DFT results

DFT (PBEsol) predicts that PtNi3Ge4 (space group Pm, no. 6) (+1.5% (100) biaxial strain) has an average volume per atom of 14.1 Å^3/atom.

DFT (PBEsol) predicts that B1 TiC (at a pressure of 2.5 GPa) has an average volume per atom of 9.8 Å^3/atom. As measured, TiC (Fm-3m) at ambient pressure has a volume of 10.13 Å³/atom (diffraction).